DFT results

Task: estimate the GGA-PBE result for Au_Ta in bcc tantalum (site fraction 1/32).
Answer: mean density of states in a window of roughly ±0.4 eV centred on EF 1.123 states/eV per atom

Q: What does PET-OMat-S (machine-learned potential) give for LiNaO4Ti2 [C2/m, no. 12]?
A: The shear modulus (VRH average) is 69.48 GPa, the E_VRH is 172.7 GPa, the highest zone-center phonon frequency of the computed cell is 551.3 1/cm, the ν (Hill average) is 0.243, the vL (polycrystal) is 7.255 km s⁻¹ and the transverse elastic wave velocity in the polycrystal is 4.229 km s⁻¹.

Q: What does GGA-PBE give for HfN3Zr2 [C2/m, no. 12]?
A: The shortest interatomic distance d_min is 2.247 angstrom.

Task: estimate the GGA-PBEsol result for neutral V_Ge (site 1 of 3) in Ge3N8Si3 [Pm, no. 6] (28-atom host supercell).
Answer: average outward relaxation of the first-neighbor shell around the defect -0.006 angstrom and maximum host-atom displacement 0.264 angstrom

Task: estimate the GGA-PBEsol result for the (110) surface plane of CuAu-type BiNa (film thickness 12.0 Å).
Answer: electron work function 3.54 eV

Q: What does LDA give for the (11-20) surface plane of MgSSeSn [R3m, no. 160] (film thickness 3.9 Å)?
A: The conduction band minimum below the vacuum level is 3.21 eV.

Task: estimate the r²SCAN result for AsGa4P3 [Cm, no. 8].
Answer: mean atomic volume 20.8 Å3/atom

Q: What does r²SCAN give for AlAs2Ga [P4/mmm, no. 123]?
A: The incompressibility is 86 GPa.

Q: What does revTPSS give for the (0001) surface plane of trigonal tellurium [P3121, no. 152] (film thickness 6.0 Å)?
A: The IP is 5.59 eV.
In the lab, Te (P3121) shows an ionisation energy of 4.9 eV (photoemission threshold).

Task: estimate the SevenNet-0 (machine-learned potential) result for NiSi [Pmmn] (remark: doubtful: it relaxed to a cell whose proportions differ from the given one's by over 8%).
Answer: ΔHf -0.47 eV per atom
Experimentally, NiSi (Pnma) has a formation enthalpy of -85.9 kJ/mol.

Q: What does SCAN give for the (001) surface plane of rocksalt lithium bromide (film thickness 13.5 Å)?
A: The IP is 6.91 eV.

Task: estimate the rev-vdW-DF2 result for Zr4TaC5 [I4/mmm] (remark: doubtful: it includes the strain energy of another functional's geometry).
Answer: ΔHf -0.95 eV per atom

Task: estimate the r²SCAN result for neutral Te_Sc (12-fold site) in GaSc6Te2 [P-62m, no. 189] (27-atom host supercell).
Answer: mean density of states in a window of roughly ±0.4 eV centred on EF 0.851 states/eV per atom

Task: estimate the GGA-PBEsol result for Al_Sn in Pt3Sn [Cmmm, no. 65] (-1.5% biaxial strain in the (110) plane, 1/8 doping).
Answer: cell length a 5.581 angstrom, lattice parameter b 5.719 angstrom, lattice constant c 3.946 angstrom, average of the 12 shortest interatomic distances from the doping site 2.765 angstrom and atomic volume change ΔΩ/Ω0 -0.902 %

Q: What does RPBE give for 4H-Ge [P63/mmc]?
A: The mean atomic volume is 24.6 Å3/atom.
Experimentally, Ge (Fd-3m) has a volume of 22.63 Å³/atom (diffraction).

Q: What does PBE0@PBE give for the (010) surface plane of HZO [P21/m, no. 11] (film thickness 5.4 Å)?
A: The IP is 8.16 eV.

Q: What does GGA-PBE give for a (111) surface slab of FeNi3 (~10 Å thick, outermost Ni replaced by Co)?
A: The net spin moment is 1.52 μB/atom.

Q: What does LAK give for CdSSe2Zn2 [P1, no. 1]?
A: The computed band gap is 2.10 eV.

Task: estimate the LDA result for the (001) surface of moganite (SiO2) [C2/c] (13.7 Å film).
Answer: conduction band minimum below the vacuum level 5.00 eV
Measurements on SiO2 (amorphous) find an electron affinity of 0.9 eV (298 K).

Q: What does GGA-PBE give for the (100) surface plane of AlAs2Ga2P [Imm2, no. 44] (film thickness 4.0 Å)?
A: The conduction band minimum below the vacuum level is 3.65 eV.

Task: estimate the GGA-PBE result for Al substituting for Si (next to 9 Si, 2 Ti and 3 Zr) in ZrTiSi4 [F222] (1 in 24).
Answer: mean density of states in a window of roughly ±0.4 eV centred on EF 0.376 states/eV per atom

Task: estimate the GGA-PBE result for FeCoN [Pmn21].
Answer: mean atomic volume 9.4 Å3/atom

Q: What does LAK give for AgAu4CuSn6 [P3m1, no. 156] (remark: doubtful: it includes the strain energy of another functional's geometry)?
A: The mixing enthalpy with respect to P-6m2 Au2CuSn3 and P-6m2 Au2AgSn3 is -1.263 meV/atom.

Q: What does PW91 give for neutral Al_As in AlAsGaSb [R3m, no. 160] (28-atom host supercell)?
A: The maximum atom-resolved spin moment is 0.000 μ_B.

Task: estimate the GGA-PBE result for Sb substituting for Si in MnP-type PdSi [Pnma] (1 in 16).
Answer: mean density of states in a window of roughly ±0.4 eV centred on EF 0.305 states/eV per atom

Q: What does GGA-PBEsol give for MoSi2Ti [Pmn21, no. 31]?
A: The mean density of states in a window of roughly ±0.2 eV centred on EF is 0.495 states/eV per atom.

Q: What does HSE03 give for Cu_Zn in HgSSeZn [P3m1, no. 156] (site fraction 1/9)?
A: The computed largest eigenvalue gap in the neighborhood of the Fermi level is 0.618 eV, the total magnetic moment per cell is 1 μ_B and the maximum atom-resolved spin moment is 0.261 μ_B.

Task: estimate the GGA-PBEsol result for neutral V_O in cupric oxide [P42/mmc, no. 131] (32-atom host supercell).
Answer: mean density of states in a window of roughly ±0.4 eV centred on EF 0.570 states/eV per atom

Task: estimate the GGA-PBEsol result for the (010) surface of TiPdSi2 [Pmc21] (9.5 Å film).
Answer: avg. NN distance rNN 2.415 angstrom, film thickness measured between the outermost atomic centers 8.813 angstrom and shortest interatomic distance d_min 2.346 angstrom

Q: What does GGA-PBE give for a neutral Al vacancy (site 5 of 8) in Al8P7As [R3m] (48-atom cell)?
A: The average outward relaxation of the first-neighbor shell around the defect is -0.006 angstrom and the maximum host-atom displacement is 0.040 angstrom.

Q: What does GGA-PBE give for neutral H_i in HfN2Ta [P-6m2, no. 187] (36-site supercell, all Δμ = 0 relative to the elemental phases)?
A: The formation energy is 0.36 eV.

Q: What does r2SCAN+D3(BJ) give for WMoS2Se2 [Cm]?
A: The cell length a is 26.15 angstrom, the lattice parameter b is 3.232 angstrom, the lattice constant c is 5.592 angstrom, the ρ_calc is 7.220 g/cc, the avg. NN distance rNN is 2.441 angstrom and the conventional unit cell angle β is 102.3 degrees.